First-principles data

Q: What does PBEsol give for the (100) face of CuMgSe2 (Pmn2_1) (4.0 Å film)?
A: The work function is 5.54 eV.

Task: estimate the PBEsol result for neutral N(i) in GaIn2N5Sc2 (Cm) (30-atom cell).
Answer: calculated gap between filled and empty levels 0.222 eV

Q: What does SCAN give for the (010) surface of Ga2AlPAs2 (Cm) (7.9 Å film)?
A: The electron affinity is 4.06 eV.

Q: What does PBEsol give for AsCeGaNi2 (I4mm)?
A: The elastic constant C11 is 197.0 GPa, the elastic constant C12 is 83.92 GPa, the elastic constant C13 is 105.5 GPa, the elastic constant C33 is 180.1 GPa and the elastic constant C44 is -13.32 GPa.

Q: What does PBEsol give for a neutral Li vacancy (site 1 of 2) in Li2TaNbO6 (R3) (40-atom cell)?
A: The calculated widest gap near the Fermi level is 3.362 eV and the calculated gap between filled and empty levels is 0.000 eV.

Task: estimate the PBEsol result for Cu(Li) (site 4 of 6) in Li11Mg (P-6m2) (1 in 44).
Answer: density of states within about 0.4 eV of the Fermi level 0.437 states/eV per atom

Task: estimate the PET-OMAD-S (machine-learned potential) result for the (110) face of GeSiTi (Fdd2) (4.2 Å film).
Answer: surface energy 1.47 J/m2

Q: What does revTPSS give for the (100) face of t-O2Zr (9.0 Å film)?
A: The electron affinity is 1.91 eV.
Measurements on O2Zr (phase not stated) find an electron affinity of 2.5 eV.

Task: estimate the PBEsol result for neutral V(N) (site 3 of 6) in Al3GaIn2N6 (Cm) (36-atom cell) (remark: doubtful).
Answer: net spin moment of the cell 0.331 μB and largest spin moment on one atom 0.035 μB

Q: What does PET-OMat-S+D3(BJ) (machine-learned potential) give for neutral V(Te) (site 2 of 6) in Bi5SbTe6 (P3m1) (36-atom cell, from the pure elements)?
A: The formation energy is 1.45 eV.

Q: What does PET-OMAD-S (machine-learned potential) give for the (100) face of ScSi2V (Pmn2_1) (3.6 Å film)?
A: The surface energy is 1.86 J/m2.

Q: What does PBEsol give for the (010) surface of FeCoNi (Imm2) (7.0 Å film)?
A: The work function is 4.75 eV.

Task: estimate the PBEsol result for STe3Zn4 (P-43m).
Answer: volume 25.4 Å³/atom

Task: estimate the LDA result for a 2D sheet of 1T-S2Ta (P-3m1) (3 layers).
Answer: work function 5.38 eV
Experimentally, S2Ta (P-3m1) has a work function of 5.2 eV.

Task: estimate the PBE0@PBE result for BBe2F2O3Rb (R32).
Answer: calculated widest gap near the Fermi level 8.423 eV and calculated gap between filled and empty levels 8.423 eV
When it is measured, the optical gap is 8.18 eV (UV absorption edge).

Q: What does optB88-vdW give for the (100) face of AsIn2Sb (P-4m2) (6.8 Å film)?
A: The electron affinity is 4.37 eV.